Sn2Sb2Te5 (P-3m1)
functional: rVV10
mean atomic volume: 34.0 Å³/atom

InGa2Al3P6 (P-4m2), at 1 GPa
functional: PET-OMAD-S (machine-learned potential)
mean atomic volume: 20.8 Å³/atom

CaZrPt2Sn (I-4m2)
functional: r²SCAN
mean atomic volume: 22.1 Å³/atom

CuInSe2 (I-42m)
functional: PBEsol
mean atomic volume: 25.5 Å³/atom
measured: CuInSe2 (I-42d): volume 24.24 Å³/atom (diffraction)

Pd2PtTe3Se3 (R3)
functional: MACE-MPA-0 (machine-learned potential)
mean atomic volume: 23.3 Å³/atom

scheelite-type ScVO4 (I41/a), -0.75% biaxial strain in the (001) plane
functional: r2SCAN+D3(BJ)
mean atomic volume: 10.2 Å³/atom
measured: unstrained ScVO4 (I41/amd): volume 11.79 Å³/atom (296 K, diffraction)

Ca4Au4As3P (Fmm2)
functional: HISS
mean atomic volume: 22.4 Å³/atom

β-mercuric sulfide, uniaxially strained by -0.5% along [001]
functional: PBEsol
mean atomic volume: 25.6 Å³/atom
measured: unstrained HgS (F-43m): volume 25.05 Å³/atom (diffraction)

LaAu5Zn (I-4m2)
functional: mBEEF
mean atomic volume: 19.0 Å³/atom

ZrMoSe3Te (P3m1), under 4 GPa pressure
functional: r2SCAN+rVV10
mean atomic volume: 22.1 Å³/atom

YGaN2 (P2/m)
functional: HSE06
mean atomic volume: 12.1 Å³/atom

Na2PbSnCl6 (R3), uniaxially strained by -1% along [0001]
functional: CHGNet 0.3.0 (machine-learned potential)
mean atomic volume: 28.7 Å³/atom

KLuSe2 (P-3m1)
functional: HSE06
mean atomic volume: 28.6 Å³/atom

Cs2TeF4Br2 (I4/mmm)
functional: HSE06
mean atomic volume: 32.6 Å³/atom

Sr3OSe2 (P-3m1)
functional: TM
mean atomic volume: 25.5 Å³/atom

WAl (P63/mmc)
functional: r²SCAN
mean atomic volume: 15.4 Å³/atom

InBSb2 (P-4m2)
functional: TM
mean atomic volume: 25.1 Å³/atom

TiO (P-62m)
functional: r2SCAN-L
mean atomic volume: 10.3 Å³/atom
measured: TiO (Fm-3m): volume 9.89 Å³/atom (diffraction)

V2GaC MAX phase, (0001) plane strained biaxially by +1.5%
functional: r2SCAN+SOC
mean atomic volume: 12.0 Å³/atom

FeIr7 (Fm-3m), under 20 GPa pressure
functional: AM05
remark: not the ground state
mean atomic volume: 12.9 Å³/atom

IrPtNiAl3 (P4mm)
functional: MACE-MPA-0 (machine-learned potential)
mean atomic volume: 13.4 Å³/atom

Pt3Cu (I4/mmm)
functional: MEAM (force field)
mean atomic volume: 14.4 Å³/atom

La2OTeS (Ima2)
functional: SCAN+rVV10
mean atomic volume: 25.3 Å³/atom

Hf2ZrTa3Mn6 (Cmmm)
functional: r2SCAN+rVV10
mean atomic volume: 14.8 Å³/atom